PBE gives barium disulfide in C2/c, monoclinic (strained +2.25% in shear between [100] and [010]) (remark: without LO-TO splitting) a maximum zone-center phonon frequency (no LO-TO splitting) of 452 cm-1. When BaS2 (C2/c) is measured, the highest zone-centre phonon is 474 cm⁻¹ (nanostructure, Raman). PBEsol gives CuAu-ordered Ga<sub>2</sub>PAs (under uniaxial strain of +1% in the [001] direction) (remark: without LO-TO splitting) a maximum zone-center phonon frequency (no LO-TO splitting) of 342 cm-1. SevenNet-0 (machine-learned potential) predicts that AgCu2Ti in F-43m (remark: without LO-TO splitting) has a maximum zone-center phonon frequency (no LO-TO splitting) of 181 cm-1. MACE-MPA-0 (machine-learned potential) gives Ag<sub>2</sub>CeYSe<sub>4</sub> in C2/m, monoclinic (remark: without LO-TO splitting) a maximum zone-center phonon frequency (no LO-TO splitting) of 156 cm-1. PBEsol predicts that LiTaO3 in Cmcm (remark: without LO-TO splitting) has a maximum zone-center phonon frequency (no LO-TO splitting) of 878 cm-1. PET-OMat-S (machine-learned potential) predicts that AlIn<sub>3</sub>P<sub>4</sub> in P-43m, cubic (remark: without LO-TO splitting) has a maximum zone-center phonon frequency (no LO-TO splitting) of 380 cm-1. PBE gives TiNiAl<sub>2</sub> in I4/mmm, tetragonal (under uniaxial strain of +1.5% in the [001] direction) (remark: without LO-TO splitting) a maximum zone-center phonon frequency (no LO-TO splitting) of 346 cm-1. PET-MAD-S 1.6 (machine-learned potential) predicts that Ge9Si in I-4m2 (remark: without LO-TO splitting) has a maximum zone-center phonon frequency (no LO-TO splitting) of 383 cm-1. GFN1-xTB (tight binding) gives germanium carbide in P3m1, trigonal (biaxial ε<sub>∥</sub> = -3%, (0001) plane) (remark: without LO-TO splitting) a maximum zone-center phonon frequency (no LO-TO splitting) of 702 cm-1. PET-MAD-S 1.6 (machine-learned potential) gives Sn<sub>4</sub>Se<sub>5</sub>S<sub>3</sub> in Cm, monoclinic (remark: without LO-TO splitting) a maximum zone-center phonon frequency (no LO-TO splitting) of 304 cm-1. SevenNet-l3i5 (machine-learned potential) gives NbMnCoIn in F-43m, cubic (remark: without LO-TO splitting) a maximum zone-center phonon frequency (no LO-TO splitting) of 220 cm-1. PET-OMat-S (machine-learned potential) gives TiNbCu<sub>3</sub> in I4mm, tetragonal (remark: without LO-TO splitting) a maximum zone-center phonon frequency (no LO-TO splitting) of 244 cm-1. PBEsol predicts that BaNbO<sub>3</sub> in Pm-3m, cubic (external pressure of 20 GPa) (remark: without LO-TO splitting) has a maximum zone-center phonon frequency (no LO-TO splitting) of 678 cm-1. PBE predicts that lithium thioindate in Pna2<sub>1</sub>, orthorhombic (remark: without LO-TO splitting) has a maximum zone-center phonon frequency (no LO-TO splitting) of 361 cm-1. In the lab, it shows a highest zone-centre phonon of 400.4 cm⁻¹ (single crystal, polarized infrared reflectivity fit). MACE-MPA-0+D3(BJ) (machine-learned potential) gives Sc<sub>2</sub>LuAlO<sub>6</sub> in P-6m2, hexagonal (remark: without LO-TO splitting) a maximum zone-center phonon frequency (no LO-TO splitting) of 782 cm-1. r²SCAN gives AlGaO<sub>3</sub> in Cm, monoclinic (remark: without LO-TO splitting) a maximum zone-center phonon frequency (no LO-TO splitting) of 806 cm-1. PET-MAD-S 1.6 (machine-learned potential) predicts that SiGe in Pmna (-1% biaxial strain in the (001) plane) (remark: without LO-TO splitting) has a maximum zone-center phonon frequency (no LO-TO splitting) of 494 cm-1. When Si0.5Ge0.5 (diamond-type random alloy, Fd-3m) is measured, the highest zone-centre phonon is 490 cm⁻¹ (film, 300 K, Raman scattering). PET-OMAD-S (machine-learned potential) gives GaAlNP in P3m1, trigonal (remark: without LO-TO splitting) a maximum zone-center phonon frequency (no LO-TO splitting) of 531 cm-1. LDA gives Zr2CN in P4/mmm (remark: without LO-TO splitting) a maximum zone-center phonon frequency (no LO-TO splitting) of 529 cm-1. PET-OMat-S (machine-learned potential) predicts that HfTiGeSi<sub>3</sub> in C2, monoclinic (remark: without LO-TO splitting) has a maximum zone-center phonon frequency (no LO-TO splitting) of 368 cm-1. MACE-MPA-0 (machine-learned potential) gives Li5AsO in F-43m (remark: without LO-TO splitting) a maximum zone-center phonon frequency (no LO-TO splitting) of 812 cm-1. GFN1-xTB (tight binding) predicts that InB<sub>5</sub>N<sub>6</sub> in Amm2, orthorhombic (remark: doubtful: it relaxed to a cell whose proportions differ from the given one's by over 8%; without LO-TO splitting) has a maximum zone-center phonon frequency (no LO-TO splitting) of 1563 cm-1. MACE-MPA-0 (machine-learned potential) gives Ni<sub>4</sub>TiSiO<sub>8</sub> in F-43m, cubic (remark: without LO-TO splitting) a maximum zone-center phonon frequency (no LO-TO splitting) of 758 cm-1. PBE predicts that a free-standing 2D crystal of GeBiSbTe4 (+1% biaxial strain in its plane) (remark: without LO-TO splitting) has a maximum zone-center phonon frequency (no LO-TO splitting) of 172 cm-1. PBEsol gives CdZnTe<sub>2</sub> in P-4m2, tetragonal (under uniaxial strain of -0.5% in the [100] direction) (remark: without LO-TO splitting) a maximum zone-center phonon frequency (no LO-TO splitting) of 174 cm-1. PET-OMAD-S (machine-learned potential) predicts that InSbS2 in R-3m (remark: without LO-TO splitting) has a maximum zone-center phonon frequency (no LO-TO splitting) of 223 cm-1. rev-vdW-DF2 gives rhombohedral graphite (carbon) (ε<sub>biax</sub> = +2% in the (0001) plane, all other strains zero) (remark: without LO-TO splitting) a maximum zone-center phonon frequency (no LO-TO splitting) of 1439 cm-1. Experimentally, unstrained C (diamond, Fd-3m) has a highest zone-centre phonon of 1332 cm⁻¹ (single crystal, Raman). PBEsol predicts that cesium zinc trifluoride in Pm-3m, cubic (remark: without LO-TO splitting) has a maximum zone-center phonon frequency (no LO-TO splitting) of 295 cm-1. PBEsol predicts that CuZnS2 in P3m1 (+3% biaxial strain in the (0001) plane) (remark: without LO-TO splitting) has a maximum zone-center phonon frequency (no LO-TO splitting) of 319 cm-1. LDA gives calcium zirconate in P3m1, trigonal (biaxial ε<sub>∥</sub> = +1%, (0001) plane) (remark: without LO-TO splitting) a maximum zone-center phonon frequency (no LO-TO splitting) of 632 cm-1. REBO (force field) gives a sheet of MoS2 (+0.5% uniaxial strain in its plane, at right angles to a shortest lattice vector) (remark: without LO-TO splitting) a maximum zone-center phonon frequency (no LO-TO splitting) of 502 cm-1. SevenNet-0 (machine-learned potential) predicts that MnCu3 in Cmmm (remark: not the ground state; without LO-TO splitting) has a maximum zone-center phonon frequency (no LO-TO splitting) of 260 cm-1.